Calculated properties

crystal  symmetry  observed  method  remark  formation energy [eV/atom]
NbRh3  Pm-3m  -  r2SCAN  -  -0.57
RhGe  Pnma  formation enthalpy = -110 kJ/mol (by direct synthesis calorimetry)  LDA  -  -0.59
CsH2PO4  P21/m  formation enthalpy = -374 kcal/mol, or -2.027 eV/atom (298 K)  LDA  -  -2.15
YAG (YAG)  -  formation enthalpy = -7177 kJ/mol, or -3.719 eV/atom (298 K, calorimetry)  revPBE  -  -3.08
AuTeI  P21/c, #14  -  r2SCAN-L  -  -0.14
K2Ca(CO3)2  R-3m, #166  -  BEEF-vdW  -  -2.06
C14 NbMn2  -  formation enthalpy = -45.04 kJ/mol, or -0.1556 eV/atom (C14 Laves, MgZn2-type, 298 K, drop isoperibolic calorimetry in Ni bath)  LDA  -  -0.14
lanthanum tetraboride (LaB4)  P4/mbm, #127  -  PET-MAD (a learned potential that was trained on r2SCAN), at its own relaxed structure and not DFT's  -  -0.62
calcium tantalum oxynitride (CaTaO2N)  Pmc21, #26  -  BLYP  -  -2.52
α-iron tetraphosphide  -  -  revPBE+D3  -  -0.52
hexagonal LaBr3  P63/m  formation enthalpy = -208 kcal/mol (298 K)  HSE06  -  -2.25
tetragonal strontium carbide  -  formation enthalpy = -18 kcal/mol, or -0.26 eV/atom (298 K)  vdW-DF3-opt2  -  -0.05
BaIn2O4  P21/c, #14  -  PBE  -  -1.86
wurtzite-stannite Li2CdGeS4  -  -  r2SCAN0  -  -1.06
Ni4B3  Pnma, #62  formation enthalpy = -179.1 kJ/mol (orthorhombic, 298 K)  PBEsol  -  -0.34
Cd4As2Br3  Pa-3, #205  -  r2SCAN-L  -  -0.61
Na2Mg(CO3)2  R-3, #148  -  PBE0  -  -1.96
erbium disilicide (ErSi2)  P6/mmm, #191  -  rev-vdW-DF2  -  -0.50
cubic gallium arsenide  -  formation enthalpy = -17 kcal/mol (298 K)  optB88-vdW  -  -0.35
La4FeSb2Se10  Pbcm, #57  -  PBE+D3  D3 may have made this false  -1.33
rubidium cobalt fluoride (RbCoF3)  Pm-3m, #221  -  HSE06  -  -2.69
hexagonal yttrium orthoaluminate  P63/mmc, #194  YAlO3 (perovskite, Pnma): formation enthalpy = -1813.4 kJ/mol (298 K)  rev-vdW-DF2  -  -3.44
rutile CrO2  P42/mnm  formation enthalpy = -598 kJ/mol, or -2.066 eV/atom (298 K)  vdW-DF2  -  -2.24
cadmium telluromolybdate (CdMoTeO6)  P-421m, #113  -  r2SCAN0  -  -1.58